{"compound": "triclinic Zn3InAlSe3S3", "space_group": "P1, triclinic", "method": "r²SCAN", "volume per atom [Å³ per atom]": 23.2}
{"compound": "tetragonal Pd4Ni", "space_group": "I4/mmm, tetragonal", "system": "uniaxially strained by -2% along [110]", "method": "MACE-MPA-0 (machine-learned potential)", "volume per atom [Å³ per atom]": 14.5}
{"compound": "rhombohedral CaBi2SnO6", "space_group": "R3, rhombohedral", "system": "under 6 GPa", "method": "PET-OMat-S+D3(BJ) (machine-learned potential)", "volume per atom [Å³ per atom]": 14.0}
{"compound": "Ca2RhCuGa", "space_group": "Imm2", "system": "at 0.5 GPa", "method": "HISS", "volume per atom [Å³ per atom]": 20.9}
{"compound": "rhombohedral SnCd3SSe3", "space_group": "R3m, rhombohedral", "system": "under 1.5 GPa", "method": "SevenNet-l3i5 (machine-learned potential)", "volume per atom [Å³ per atom]": 23.4}
{"compound": "rhombohedral LaAgNiZn", "space_group": "R3m, rhombohedral", "method": "HSE06", "volume per atom [Å³ per atom]": 20.6}
{"compound": "trigonal lithium fluorosilicate (Li2SiF6)", "space_group": "P-31m, trigonal", "method": "PBEsol", "volume per atom [Å³ per atom]": 9.2}
{"compound": "rhombohedral Na3TeO3F3", "space_group": "R3, rhombohedral", "method": "r2SCAN+D4", "volume per atom [Å³ per atom]": 13.2}
{"compound": "hexagonal BaAu3Ag2", "space_group": "P6/mmm, hexagonal", "method": "vdW-DF2", "volume per atom [Å³ per atom]": 25.8}
{"compound": "CuAu-ordered copper indium diselenide", "expt.": "CuInSe2 (I-42d): volume = 24.24 Å³/atom (diffraction)", "method": "N12", "volume per atom [Å³ per atom]": 24.3}
{"compound": "tetragonal BeMgZn2S4", "space_group": "P-42m, tetragonal", "system": "(100) plane strained biaxially by -1%", "method": "r²SCAN", "volume per atom [Å³ per atom]": 18.7}
{"compound": "CaMnRhAsP", "space_group": "Imm2", "method": "HSE06", "volume per atom [Å³ per atom]": 16.1}
{"compound": "tetragonal W2Ni4Al3Ge3", "space_group": "I4/mmm, tetragonal", "method": "r²SCAN", "volume per atom [Å³ per atom]": 13.1}
{"compound": "hexagonal titanium aluminide (TiAl)", "space_group": "P-6m2, hexagonal", "method": "PET-OMAD-S (machine-learned potential)", "volume per atom [Å³ per atom]": 16.0}
{"compound": "trigonal InGa2Al3Sb6", "space_group": "P3m1, trigonal", "system": "(11-20) plane strained biaxially by +2%", "method": "PET-MAD-S 1.6+D3(BJ) (machine-learned potential)", "volume per atom [Å³ per atom]": 30.5}
{"compound": "rhombohedral LaYO2", "space_group": "R-3m, rhombohedral", "method": "r²SCAN", "volume per atom [Å³ per atom]": 20.9}
{"compound": "rhombohedral lithium azide (LiN3)", "space_group": "R-3m, rhombohedral", "method": "r²SCAN", "volume per atom [Å³ per atom]": 10.8}
{"compound": "Mg4SeTe3", "space_group": "R3m", "system": "-0.8% biaxial strain in the (0001) plane", "method": "PBEsol+D3", "volume per atom [Å³ per atom]": 30.9}
{"compound": "orthorhombic K3Na6As2P", "space_group": "Immm, orthorhombic", "system": "(010) plane strained biaxially by +3%", "method": "r²SCAN", "volume per atom [Å³ per atom]": 25.1}
{"compound": "monoclinic NbPtS3Se", "space_group": "Pm, monoclinic", "method": "r2SCAN+D3(BJ)", "volume per atom [Å³ per atom]": 19.4}
{"compound": "tetragonal LaCoAl6", "space_group": "P4/mmm, tetragonal", "method": "r²SCAN", "volume per atom [Å³ per atom]": 18.5}
{"compound": "Ag2Ga2STe3", "space_group": "C2", "system": "at 1.5 GPa", "method": "r²SCAN", "volume per atom [Å³ per atom]": 27.3}
{"compound": "alpha-silicon nitride", "expt.": "volume = 10.49 Å³/atom (diffraction)", "method": "GFN1-xTB (tight binding)", "volume per atom [Å³ per atom]": 11.4}
{"compound": "rhombohedral Na2PbSnCl6", "space_group": "R3, rhombohedral", "method": "CHGNet 0.3.0 (machine-learned potential)", "volume per atom [Å³ per atom]": 28.8}
{"compound": "tetragonal Zn2SnSe4", "space_group": "I-4, tetragonal", "system": "under 1.5 GPa", "method": "r²SCAN", "volume per atom [Å³ per atom]": 24.8}
{"compound": "rhombohedral ordered Ba2Si0.5Ge0.5", "space_group": "R-3m, rhombohedral", "method": "LDA", "volume per atom [Å³ per atom]": 38.7}
{"compound": "Cd7SeTe6", "space_group": "R3m", "method": "r²SCAN", "volume per atom [Å³ per atom]": 34.3}
{"compound": "hexagonal lanthanum(III) oxide", "space_group": "P-3m1, trigonal", "system": "uniaxially strained by -1% along [1-100]", "expt.": "unstrained La2O3 (Ia-3): volume = 18.62 Å³/atom (diffraction)", "method": "r²SCAN", "volume per atom [Å³ per atom]": 16.4}
{"compound": "C49-titanium disilicide", "expt.": "TiSi2 (Fddd): volume = 14.14 Å³/atom (diffraction)", "method": "HSE06", "volume per atom [Å³ per atom]": 14.0}
{"compound": "rhombohedral PdPt2Sb2", "space_group": "R-3m, rhombohedral", "system": "uniaxially strained by +2% along [1-100]", "method": "r²SCAN", "volume per atom [Å³ per atom]": 20.0}
{"compound": "Ga6PAs3Sb2", "space_group": "P3m1", "method": "r2SCAN+D4", "volume per atom [Å³ per atom]": 24.0}
{"compound": "tetragonal beryllium selenide (BeSe)", "space_group": "P4/nmm, tetragonal", "system": "uniaxially strained by -1% along [100]", "method": "rVV10", "volume per atom [Å³ per atom]": 18.8}